First-principles data

Formula & Space group & Method & Elastic tensor component C$_{33}$ [GPa] & Elastic tensor component C$_{44}$ [GPa] & Elastic tensor component C$_{66}$ [GPa] & experiment \\
\hline
B2 NiAl & - & B3LYP & 218 & 102 & 102 & C44 = 112.1 GPa (single crystal) \\
B2 YMg & - & revTPSS & 56.2 & 42.0 & 42.0 & C44 = 39 GPa \\
famatinite-type Cu$_3$SbSe$_4$ & - & BLYP & 64.5 & 25.1 & 23.5 & - \\
chalcopyrite CuGaS$_2$ & - & PBE+D3 & 115 & 50.7 & 51.4 & - \\
wurtzite BeO & P63mc & DFT (PBEsol) & 475 & 138 & 156 & C33 = 490 GPa (from X-ray data), C44 = 153 GPa (bromellite, 298 K), C66 = 167 GPa (from X-ray data) \\
delta′-LiAl$_3$ & - & vdW-DF3-opt2 & 134 & 37.9 & 37.9 & - \\
chalcopyrite CuGaSe$_2$ & I$\bar{4}$2d, tetragonal & DFT (LDA) & 105 & 45.7 & 46.4 & - \\
c-In$_2$O$_3$ & - & HSEsol & 273 & 70.2 & 70.2 & - \\
Ba$_4$Ru$_3$O$_{10}$ & Cmce, orthorhombic & B3LYP & 138 & 50.4 & 40.0 & - \\
hexagonal close-packed Mg & - & OFR2 & 76.0 & 22.1 & 20.1 & C33 = 61.7 GPa (hexagonal, single crystal, 293 K, ultrasonic), C44 = 16.8 GPa (hexagonal, single crystal), C66 = 16.8 GPa ((C11-C12)/2 from experimental constants quoted from the AIP Handbook) \\
sodium bromate (NaBrO3) & P213 & MS2 & 56.4 & 16.2 & 16.2 & C44 = 15.23 GPa (single crystal, 298 K) \\
chalcopyrite ZnGeAs$_2$ & - & optB88-vdW & 92.9 & 48.3 & 47.3 & - \\
magnesite (MgCO$_3$) & R$\bar{3}$c, rhombohedral & BLYP & 140 & 46.3 & 80.3 & C33 = 153.7 GPa (Brillouin spectroscopy), C44 = 54.8 GPa (magnesite, 298 K), C66 = 93 GPa (Brillouin scattering) \\
kagome-staircase Ni$_3$V$_2$O$_8$ & - & r2SCANh & 249 & 67.5 & 72.3 & - \\
K$_2$Zn(CN)$_4$ & Fd$\bar{3}$m, cubic & r2SCAN+D3 & 27.1 & 3.2 & 3.2 & - \\
reedmergnerite (NaSi$_3$BO$_8$) & - & hybrid DFT (HSE06) & 114 & 59.8 & 38.2 & - \\